First-principles data

1. SnGe2O6 (C2, No. 5), +2% biaxial strain parallel to (010), zero out-of-plane strain: DFT (PBE) (remark: doubtful) mh* (harmonic average over directions) 5.089 mₑ
2. FeCoNi2 (F-43m): DFT (PBE) enthalpy of formation 0.03 eV atom⁻¹
3. ZnCdMgO3 (P3m1, No. 156), uniaxial ε_[0001] = +4.5%, ε⊥ = 0: PBE+D3 strain energy per atom 17.44 meV per atom, uniaxial tensile stress (negative in compression) 9.072 GPa
4. rocksalt lanthanum monosulfide, under 3 GPa: rSCAN N(E) within ~0.2 eV of EF 0.449 states/eV per atom, average electron speed at the Fermi level 8.835 10⁵ m/s
5. β-NaFeO2-type magnesium silicon nitride: DFT (r2SCAN) (remark: doubtful: it includes the strain energy of another functional's geometry) enthalpy of formation -1.37 eV atom⁻¹
6. L12 TiPt3 (Pm-3m): rSCAN calculated E_gap 0.00 eV
7. cobalt orthosilicate (Co2SiO4) (Fd-3m, No. 227): DFT (PBEsol) average volume per atom 9.4 Å³ per atom; vs measured: Co2SiO4 (Pnma): volume = 10.51 Å³/atom (55 K, diffraction)
8. rocksalt lithium chloride (Fm-3m, No. 225): DFT (PBE) (remark: without LO-TO splitting) highest Γ-point phonon frequency 178 cm^-1; vs measured: LiCl (Fm-3m): highest zone-centre phonon = 201 cm⁻¹ (film, far-infrared transmission)
9. Ir3WO8 (R-3, No. 148), -1.2% equibiaxial strain in (0001): DFT (PBE) N(E) within ~0.4 eV of EF 0.324 states/eV per atom
10. Cs3NbO8 (I-42m), on the lattice of Rb3NbO8: DFT (PBEsol) (remark: without LO-TO splitting) highest Γ-point phonon frequency 917 cm^-1
11. NiMnP (P-62m, No. 189), +2.4% equibiaxial strain in (10-10): PET-OMat-S (machine-learned potential) strain energy per atom 9.015 meV per atom, average in-plane stress (σxx + σyy)/2 (tensile > 0) 5.023 GPa
12. orthorhombic zinc silicon nitride (Pna2_1, No. 33), +0.5% equibiaxial strain in (001): DFT (PBEsol) conduction-band effective mass 0.33 mₑ
13. BeS3 (P-42_1m, No. 113): WC (remark: doubtful: it relaxed to a cell whose proportions differ from the given one's by over 8%) calculated E_gap 1.51 eV
14. TaLaN2O (Fmmm, No. 69), +2% uniaxial deformation along [010]: DFT (PBEsol) (remark: doubtful) mh* (harmonic average over directions) 0.298 mₑ
15. In2GaP2As (Imm2): DFT (PBE) bulk modulus B 60 GPa
16. wurtzite gallium arsenide (P6_3mc, No. 186): GFN1-xTB (tight binding) average volume per atom 24.1 Å³ per atom; vs measured: GaAs (F-43m): volume = 22.59 Å³/atom (diffraction)
17. PZT 50/50 (Pb2ZrTiO6) (P4/mmm, No. 123): DFT (PBE) calculated smallest direct gap 1.568 eV
18. trigonal selenium (P3_221, No. 154), -0.8% equibiaxial strain in (10-10): PBE+D3(BJ) lowest ω_opt(Γ) (< 0 if imaginary) 129.5 cm^-1
19. HgCd4S5 (Imm2, No. 44): HSE06+D3(BJ) calculated smallest direct gap 1.757 eV
20. W2SeTe3 (P3m1, No. 156), under 6 GPa: PBE+D3(BJ) average volume per atom 21.2 Å³ per atom
21. Ba4KSb3O (I4/mcm, No. 140): DFT (PBE) (remark: doubtful) min. O–1NN distance 2.571 Å, longest center-to-vertex distance in the O coordination polyhedron 2.571 Å
22. TaN (P-62m): DFT (PBEsol) average volume per atom 11.2 Å³ per atom; vs measured: volume = 11.34 Å³/atom (diffraction)
23. platinum (Pt): AM05 N(E) within ~0.2 eV of EF 1.767 states/eV per atom, average electron speed at the Fermi level 4.359 10⁵ m/s
24. Nb3VO8 (P2/m): DFT (PBEsol) N(E) within ~0.4 eV of EF 0.507 states/eV per atom, near-EF spin polarization 31.81 %, largest local spin magnetic moment μ_spin 1.728 Bohr magnetons